DFT results

Task: estimate the PET-MAD-S 1.6 (machine-learned potential) result for lanthanum yttriate [P3m1].
Answer: volume per atom 15.0 Å³/atom

Q: What does PBE give for NbZrTi2O8 [I-4m2]?
A: The volume per atom is 12.2 Å³/atom.

Q: What does SevenNet-0 (machine-learned potential) give for Sc6InN7 [R-3m] (-2% biaxial strain in the (0001) plane)?
A: The volume per atom is 11.3 Å³/atom.

Task: estimate the rigid-ion Morse (force field) result for Mg2Zn3O5 [R3m] (+0.8% biaxial strain in the (0001) plane).
Answer: volume per atom 11.9 Å³/atom

Q: What does PET-MAD-S 1.6 (machine-learned potential) give for MgRh6P4 [P-6m2]?
A: The volume per atom is 13.7 Å³/atom.
As measured, it has a volume of 13.69 Å³/atom (diffraction).

Q: What does PBEsol give for AgPF4 [Cmmm]?
A: The volume per atom is 14.7 Å³/atom.

Q: What does PBE+D4+SOC give for cubic perovskite lanthanum aluminum oxide (at 9 GPa)?
A: The volume per atom is 10.4 Å³/atom.
As measured, LaAlO3 (Pm-3m) at ambient pressure has a volume of 11.11 Å³/atom (diffraction).

Q: What does rigid-ion Morse (force field) give for Ba3Al2SnO8 [Cm]?
A: The volume per atom is 13.6 Å³/atom.

Task: estimate the r²SCAN result for YSc2Ga2N5 [Imm2] (-1.6% uniaxial strain along [001]).
Answer: volume per atom 11.3 Å³/atom

Q: What does PET-MAD-S 1.6 (machine-learned potential) give for WMo6 [Fmmm] (-2% biaxial strain in the (010) plane)?
A: The volume per atom is 15.4 Å³/atom.

Q: What does PBEsol give for Sn3GeO8 [I-42m] (+1.2% biaxial strain in the (001) plane)?
A: The volume per atom is 11.0 Å³/atom.

Task: estimate the PBEsol result for TiRuPt2Si8 [P2/m] (at 4 GPa).
Answer: volume per atom 15.2 Å³/atom

Task: estimate the PBEsol result for MoWN2 [P4/mmm] (at 2.5 GPa).
Answer: volume per atom 9.9 Å³/atom

Q: What does PBEsol give for Li2CuO2 [C2/c]?
A: The volume per atom is 10.3 Å³/atom.
In experiments on Li2CuO2 (Immm), the volume is 9.80 Å³/atom (diffraction).

Task: estimate the PBE result for MgSn2O3 [Cmc21].
Answer: volume per atom 17.9 Å³/atom

Task: estimate the GFN1-xTB (tight binding) result for platinum [Fm-3m] (+0.8% biaxial strain in the (001) plane).
Answer: volume per atom 17.3 Å³/atom
Experimentally, unstrained Pt (Fm-3m) has a volume of 15.08 Å³/atom (diffraction).

Task: estimate the rev-vdW-DF2 result for GaB5N6 [P-62m].
Answer: volume per atom 9.6 Å³/atom

Task: estimate the PBEsol result for TiMoN2 [P63/mmc] (-1% biaxial strain in the (0001) plane).
Answer: volume per atom 9.5 Å³/atom

Q: What does PBEsol+D3(BJ) give for AlBP2 [P-6m2] (at 4.5 GPa)?
A: The volume per atom is 13.5 Å³/atom.

Task: estimate the PBEsol result for elemental iron [Fm-3m] (remark: doubtful).
Answer: volume per atom 10.0 Å³/atom
Experiment gives it a volume of 11.58 Å³/atom (diffraction).

Q: What does PET-OMat-S (machine-learned potential) give for zirconium titanate [I-4m2]?
A: The volume per atom is 13.1 Å³/atom.

Q: What does PBE give for HfVNb2N4 [P2/m] (-1.6% biaxial strain in the (100) plane)?
A: The volume per atom is 10.4 Å³/atom.

Task: estimate the SevenNet-l3i5 (machine-learned potential) result for Pd2NCl [P42].
Answer: volume per atom 20.1 Å³/atom

Task: estimate the optB88-vdW result for hafnium chloronitride [R-3m] (+1% biaxial strain in the (0001) plane).
Answer: volume per atom 17.1 Å³/atom